Computed values

crystal & symmetry & system & functional & remark & result & lab value \\
\hline
InAl₄As₃P₂ & Imm2, no. 44 & - & WC & - & hole eff. mass (directional harmonic avg.) 0.271 m_0 & - \\
cadmium zinc telluride (Cd₃Zn₂Te₅) & R3m, no. 160 & +3% uniaxial strain along [11-20] & Stillinger-Weber (force field) & - & strain energy 5.185 meV/atom; uniaxial tensile stress (negative in compression) 1.747 GPa & - \\
Pb4SnSe2Te3 & R3m & - & r2SCAN meta-GGA & - & ΔH_f -0.52 eV per atom & - \\
molybdenum nitride (Mo₂N) & P6₃/mmc, no. 194 & - & TM & - & ΔH_f -0.35 eV per atom & Mo2N (phase not stated): formation enthalpy = -19.5 kcal/mol, or -0.282 eV/atom (298.15 K, combustion calorimetry) \\
CuHg2AlSe2S2 & Fmm2 & - & HISS & - & theoretical bandgap 1.60 eV & - \\
barium rhodium cobalt phosphide (BaRhCoP₂) & I4̄m2, no. 119 & - & r2SCAN meta-GGA & - & D(E) averaged from about 0.2 eV below to about 0.2 eV above E_F 0.780 states/eV per atom & - \\
orthorhombic WP & - & - & r2SCAN meta-GGA & - & room-temperature resistivity 38.9 micro-ohm cm & resistivity = 40 μΩ cm (orthorhombic MnP-type (B31), single crystal, 295 K, four-probe resistivity) \\
thallium niobium oxide (TlNbO₄) & P2/c, no. 13 & - & DFT (PBEsol) & without LO-TO splitting & highest optical phonon frequency at Γ 756 1/cm & - \\